First-principles data

* Ti3Mo3B4 (space group Amm2, No. 38), (102) surface: r2SCAN specific surface energy 3.2 J/m²
* LiIn(IO3)4 (space group P-1): r²SCAN+rVV10 magnetic moment per atom 0.0 μ_B/atom
* Ti15VN16 (space group Im-3m, No. 229): r2SCAN bulk modulus B0 293 GPa
* cubic cadmium indium sulfide: HSE06 calculated energy band gap 2.2 eV; vs expt.: band gap 2.35 eV (single crystal, room-temperature optical absorption)
* α-copper(II) orthovanadate (space group P-1, No. 2), (001) surface: r²SCAN+U ionization energy 7.2 eV
* orthorhombic antiperovskite Ba3SiO: r²SCAN+rVV10 heat of formation -1.4 eV atom⁻¹
* BaP10 (space group Cmc2_1, No. 36), (010) surface: r2SCAN ionization energy 4.1 eV
* CuAl2O4 (space group I41/amd): r²SCAN+U volumetric mass density 4.61 g/cm3, E_compound − E_competing phases 42 meV per atom; vs expt.: CuAl2O4 (spinel, Fd-3m): density 4.55 g/cm³ (X-ray density)
* ordered Sr0.25Ca3.75Al6O13 (space group R3m, No. 160): HSE06 calculated energy band gap 5.4 eV
* ZrGeTe4 (space group Cmc2_1, No. 36): vdW-DF3-opt2 volumetric mass density 6.36 g/cm3, E_compound − E_competing phases -3 meV per atom
* Cs2TaNiTe4 (space group C2/c, No. 15), (10-1) surface: r²SCAN+rVV10 specific surface energy 0.2 J/m²
* Ag2MgGeTe4 (space group I-4), (101) surface: r²SCAN+rVV10 specific surface energy 0.4 J/m²